Formula & Symmetry & Case & Method & Remark & Result & lab value \\
\hline
trirutile Cr$_{2}$TeO$_{6}$ & - & opposite spins on successive (100) layers & r2SCAN0 & - & theoretical smallest direct gap 4.327 eV; largest spin moment on one atom 2.873 μB & Cr2TeO6 (tetragonal, P42/mnm): ordered moment = 2.5 μB (for Cr, neutron diffraction) \\
Co3 Ge3 Ni1 Si1 & #146 & - & PET-OMat-S (machine-learned potential) & - & lowest optical phonon at the zone centre (negative if imaginary) 132.8 cm⁻¹ & - \\
Ca2 Hf1 Nb1 Se6 & #123 & - & PBEsol & - & density of states within about 0.2 eV of the Fermi level 0.332 states/eV per atom & - \\
In2 N4 Sn1 Zn1 & #6 & at the lattice parameters of ZnGa$_{2}$SnN$_{4}$ & PBEsol & - & shear modulus (Hill average) 38.55 GPa; Young's modulus (Hill average) 110.3 GPa; Poisson's ratio (Hill average) 0.430; longitudinal speed of sound in a polycrystal 6.329 km/s; transverse speed of sound in a polycrystal 2.212 km/s; elastic Debye temperature 323.6 K & - \\
Co5 Zr1 & #216 & -3.6% uniaxial deformation along [111] & PBEsol & - & magnetic moment 1.06 μB per atom & - \\
1T-HfSe$_{2}$ & - & - & r2SCAN+D3(BJ) & - & volume 25.1 Å³ per atom & - \\
Mg3HgZn4Se8 & P3m1 & - & PBEsol & - & volume 24.6 Å³ per atom & - \\
H6 Rb2 Si1 & #225 & -3% (111) biaxial strain & HSE06 & - & electron effective mass 0.44 electron masses & - \\
Ag1 Nb1 O6 W1 & #113 & - & MS2 & doubtful: the result may owe much to the strain of another method's geometry & onset of strong absorption (10 per μm) 2.999 eV & - \\
Ca2MnSbO6 & C2/m & - & PBEsol & not the ground state & shear modulus (Hill average) 65.18 GPa; Young's modulus (Hill average) 170.0 GPa; largest spin moment on one atom 3.270 μB; Poisson's ratio (Hill average) 0.304; longitudinal speed of sound in a polycrystal 6.809 km/s; transverse speed of sound in a polycrystal 3.613 km/s & - \\
Hf1 Sc2 Zn6 Zr3 & #107 & +2% (001) biaxial strain & SCAN+rVV10 & - & density of states within about 0.4 eV of the Fermi level 0.662 states/eV per atom & - \\
Bi1 Cu4 In3 & #15 & - & PBEsol & doubtful & energy relative to the Pmm2 order -2.555 meV/atom & - \\
Cd3 S2 Se2 Zn1 & #156 & - & MACE-MPA-0 (machine-learned potential) & - & formation energy -0.63 eV per atom & - \\
Cd12 V1 & #204 & - & r2SCAN & - & volume 21.6 Å³ per atom & - \\
Be3 Cd1 Hg3 S7 & #160 & - & HSE06 & doubtful: it includes the strain energy of another functional's geometry & formation energy -0.54 eV per atom & - \\
Ag1 Al2 Cu1 S4 & #121 & at 20 gigapascals & LDA & - & theoretical smallest direct gap 2.247 eV & - \\
C$_{2}$H$_{9}$N$_{11}$O$_{8}$ & #15 & - & vdW-DF3-opt2 & - & volume 9.0 Å³ per atom & volume = 9.46 Å³/atom (298 K, diffraction) \\
18R-ZnS & - & - & HSE06 & - & theoretical band gap 3.50 eV & ZnS (sphalerite, F-43m): band gap = 3.8 eV (p-type) \\
Ti4CrN4 & I4/m & +2.4% biaxial strain in the (001) plane & CHGNet 0.3.0 (machine-learned potential) & - & volume 10.6 Å³ per atom & - \\
SnReSSe3 & Pm & - & HSE06 & - & theoretical band gap 0.00 eV & - \\
Ag2 Sn3 Sr1 & #191 & - & PBEsol+D3(BJ) & - & formation energy -0.29 eV per atom & - \\
O2 S1 Yb2 & #164 & at 6 gigapascals & HSE06 & - & lattice constant a 3.646 Å; lattice constant c 6.369 Å; density 9.289 g/cm³; mean distance to the nearest neighbour 2.296 Å; shortest distance from S to its first shell of neighbours 2.770 Å; longest distance from S to its first shell of neighbours 2.770 Å & O2 S1 Yb2 (P-3m1) at ambient pressure: a = 3.722 Å (powder XRD), density = 8.69 g/cm³ (X-ray) \\
tetragonal InTe & - & -2.4% (100) biaxial strain & r2SCANh & - & volume 32.3 Å³ per atom & unstrained InTe (Fm-3m): volume = 29.22 Å³/atom (diffraction) \\
Y1 Zr8 & #191 & - & HSE06 & - & theoretical band gap 0.00 eV & - \\